Within r2SCAN meta-GGA, Ti₂GeSi [Pmma] is found to have an electron-phonon coupling constant λ of 0.162 and an electrons' mean free path at 300 K of 12.71 nm.

Within HSEsol, TiVPd₈ [P4/m] is found to have a density of states within about 0.4 eV of the Fermi level of 0.481 states/eV per atom, a spin polarisation near the Fermi level of 21.81 %, a largest spin moment on one atom of 2.242 μB and an energy of mixing from TiPd4 and VPd4 in the I4/m structure of -57.49 meV/atom.

beta-cristobalite SiO₂ [I-42d] (+2% strain along [110], no Poisson relaxation) was studied in mBEEF, where its energy relative to the unstrained cell equals 0.926 meV/atom and its uniaxial stress, positive in tension equals 1.238 GPa.

ScMnPb [P6₃/mmc] was studied in MACE-MPA-0 (machine-learned potential), where its elastic constant C44 equals 39.58 GPa, its highest zone-centre vibration of the computed cell equals 195.6 cm⁻¹, its energy of mixing from Sc2Pb and Mn2Pb in the P63/mmc structure equals -140.7 meV/atom, its Poisson's ratio (Hill average) equals 0.295, its longitudinal speed of sound in a polycrystal equals 3.941 km/s and its transverse speed of sound in a polycrystal equals 2.126 km/s.

Within DFT (PBEsol), MgCd₂SeTe₂ [P3m1] is found to have a volume of 31.5 Å³ per atom.

Within r2SCAN meta-GGA, AlCu₃ [P4/mmm] is found to have a density of states within about 0.2 eV of the Fermi level of 0.290 states/eV per atom, a mean Fermi velocity of 10.44 10⁵ m/s, a Drude plasma energy (mean over directions) of 8.936 eV, a Drude plasma energy (in the basal plane) of 8.983 eV, a Drude plasma energy (along c) of 8.842 eV and a resistivity times mean free path, ρλ (mean over directions) of 7.154 10⁻¹⁶ Ω m².

Within DD-RSH-CAM, Cs₂MgH₄ [I4/mmm] (+1.6% strain along [100], no Poisson relaxation) is found to have a theoretical smallest direct gap of 5.410 eV.

palmierite-type Ba₃V₂O₈ (-1.5% (0001) biaxial strain) was studied in DFT (PBEsol), where its volume equals 15.2 Å³ per atom. Measurements on unstrained Ba3V2O8 (R-3m) find a volume of 15.79 Å³/atom (diffraction).

Within DFT (PBEsol), Sc₂In₂Ga₃N₇ [R3m] is found to have an electron effective mass of 0.28 electron masses.

Within DFT (PBEsol), ZnAl₂Te₄ [Fd-3m] is found to have an energy relative to the P-42m structure of 23.45 meV/atom.

Ga₇N₃Sb₄ [R3] was studied in DFT (PBEsol) (remark: without LO-TO splitting), where its highest zone-center phonon equals 507 cm⁻¹.

HfIrPtNi [Pmmm] was studied in DFT (PBEsol), where its density of states within about 0.2 eV of the Fermi level equals 0.788 states/eV per atom, its mean Fermi velocity equals 2.854 10⁵ m/s, its spin polarisation near the Fermi level equals -3.81 %, its shear modulus (Hill average) equals 125.0 GPa, its Young's modulus (Hill average) equals 321.8 GPa and its largest spin moment on one atom equals 0.069 μB.

CdHgSSe [Pmm2] was studied in HSE06 hybrid DFT, where its theoretical smallest direct gap equals 0.859 eV.

ScRhTe [F-43m] (+1.5% (001) biaxial strain) was studied in r2SCAN meta-GGA, where its energy relative to the unstrained cell equals 5.409 meV/atom and its mean in-plane stress, positive in tension equals 2.764 GPa.

Ge₈SiC [Imm2] (-1.2% (001) biaxial strain) was studied in DFT (PBEsol) (remark: without LO-TO splitting), where its highest zone-center phonon equals 491 cm⁻¹.

MgCuZn [I4mm] was studied in DFT (PBEsol), where its elastic constant C13 equals 67.20 GPa, its elastic constant C33 equals 90.28 GPa, its elastic constant C44 equals 74.20 GPa, its Drude plasma energy (mean over directions) equals 7.937 eV, its Drude plasma energy (in the basal plane) equals 8.088 eV and its Drude plasma energy (along c) equals 7.628 eV.

TaWMo₂C₄ [Pmm2] was studied in r²SCAN-L, where its volume equals 10.8 Å³ per atom.

K₂BaTa₂O₇ [I4/mmm] (pressurized to 8 GPa) was studied in r²SCAN+SOC, where its volume equals 13.8 Å³ per atom.

Within rev-vdW-DF2, Ba4MgTe5 [R-3m] (remark: doubtful: it includes the strain energy of another functional's geometry) is found to have a formation energy of -1.60 eV per atom.

rutile NbO₂ (pressurized to 2.5 GPa) was studied in rev-vdW-DF2, where its density of states within about 0.2 eV of the Fermi level equals 0.518 states/eV per atom.

KNa₂Sb [Fm-3m] (-0.8% (001) biaxial strain) was studied in DFT (PBEsol), where its volume equals 28.1 Å³ per atom.

Within PET-MAD-S 1.6 (machine-learned potential), Pd₇Zn [Fm-3m] is found to have a lowest optical phonon at the zone centre (negative if imaginary) of 63.84 cm⁻¹.

TiNbPtAl₃ [Amm2] was studied in r2SCAN meta-GGA, where its density equals 7.394 g/cm³, its mean distance to the nearest neighbour equals 2.694 Å, its lattice constant a equals 4.039 Å, its lattice constant b equals 3.821 Å, its lattice constant c equals 12.13 Å and its mean distance from the Nb site to its 12 nearest neighbours equals 2.849 Å.

Ta2V3W [R-3m] was studied in DFT (PBEsol), where its resistivity times mean free path, ρλ (in the basal plane) equals 23.40 10⁻¹⁶ Ω m², its resistivity times mean free path, ρλ (along c) equals 19.52 10⁻¹⁶ Ω m², its Poisson's ratio (Hill average) equals 0.331, its longitudinal speed of sound in a polycrystal equals 5.250 km/s, its transverse speed of sound in a polycrystal equals 2.637 km/s and its elastic Debye temperature equals 355.3 K.

Ca2PdSe [R-3m] was studied in DFT (PBEsol) (remark: without LO-TO splitting), where its highest zone-center phonon equals 244 cm⁻¹.

Within HSE06 hybrid DFT, WO₃ [P2₁/c] ([001]–[010] shear strain: +1.2%) is found to have a theoretical band gap of 3.02 eV. As measured, unstrained WO3 (phase not stated) has a band gap of 2.7 eV (indirect, approximate).

Within DFT (PBEsol), CsCl-type FeSi (+3% (001) biaxial strain) is found to have a theoretical band gap of 0.00 eV. Measurements on unstrained FeSi (cubic B20, P213) find a band gap of 0.07 eV (single crystal, infrared reflectivity).

Within r²SCAN+rVV10, Co₂FeAl [P4/mmm] (remark: doubtful: it includes the strain energy of another functional's geometry) is found to have a formation energy of -0.39 eV per atom. As measured, Co2FeAl (alloy, Pm-3m) has a formation enthalpy of -90 kJ/mol (298 K, high-temperature direct synthesis calorimetry).

Pd₅Ni [P4/mmm] was studied in r²SCAN+SOC, where its magnetic moment equals 0.46 μB per atom.

SrNi₃ZnAl [P2/m] was studied in BLYP, where its density of states within about 0.2 eV of the Fermi level equals 0.570 states/eV per atom.

La₂InTe [P4/mmm] was studied in HISS, where its lowest optical phonon at the zone centre (negative if imaginary) equals 56.21 cm⁻¹.

Within HSE06 hybrid DFT, Mg2GaSi [Amm2] is found to have a formation energy of -0.10 eV per atom.